[TM] Sc3In3Sb2Te4 (P-1): density of states within about 0.4 eV of the Fermi level = 0.310 states/eV per atom
[GAM] CsAs4N3O6 (P6/mmm), +3.6% shear strain between [1-100] and [11-20] (remark: doubtful): hole mass (harmonic mean over directions) = 2.972 m_e
[GGA-PBEsol] Cu₇LaO₁₂ (Im3̄, No. 204): calculated band gap = 0.00 eV
[PET-OMat-S (machine-learned potential)] Mn₂Gd₂O₇ (C2/m, No. 12), uniaxial ε_[100] = -3.6%, ε⊥ = 0: energy relative to the unstrained cell = 12.42 meV/atom, uniaxial stress, positive in tension = -7.434 GPa
[AM05] AgY₂Mg (Fm3̄m, No. 225) (remark: doubtful: it includes the strain energy of another functional's geometry): energy relative to the P4/mmm structure = 44.61 meV/atom
[r2SCAN+D3(BJ)] COTe (R3m), +1% uniaxial strain along [11-20]: energy relative to the unstrained cell = 0.068 meV/atom, uniaxial stress, positive in tension = 0.079 GPa
[Stillinger-Weber (force field)] Hg₄CdSe₃STe (C222₁, No. 20), +1% isotropic strain within the (010) plane: volume = 28.7 Å³/atom
[mBEEF] NiCo₃ (P6̄m2, No. 187) (remark: doubtful: it includes the strain energy of another functional's geometry): formation energy = -0.03 eV/atom
[HSE] NiCs₂BrCl₅ (I4mm, No. 107), -1.2% isotropic strain within the (001) plane: strain normal to the (001) plane = 1.260 %
[HSE12s] In2HfBr2I4 (C2/m), +1.5% biaxial strain in the (100) plane: calculated band gap = 2.78 eV
[PET-OMat-S (machine-learned potential)] Fe4Co8Ga3Si (Pm-3m): bulk modulus = 192 GPa
[HSE] Heusler TiRu2Ga (Fm-3m): calculated band gap = 0.00 eV
[r²SCAN] V₂Nb₂Si₄As₃P (I4mm, No. 107): bulk modulus = 162 GPa
[GLLB-SC] YAB (Al₃YB₄O₁₂) (R32, No. 155), at p = 16 GPa: calculated smallest direct gap = 9.696 eV [observed: Al3YB4O12 (R32) at ambient pressure: optical gap = 7.5 eV (ultraviolet transmission cutoff)]
[r²SCAN] WCrMn (Imma): formation energy = 0.25 eV/atom
[HSE] Ti₂NiCo₆Si₂ (P3m1, No. 156) (remark: doubtful: it includes the strain energy of another functional's geometry): formation energy = 0.03 eV/atom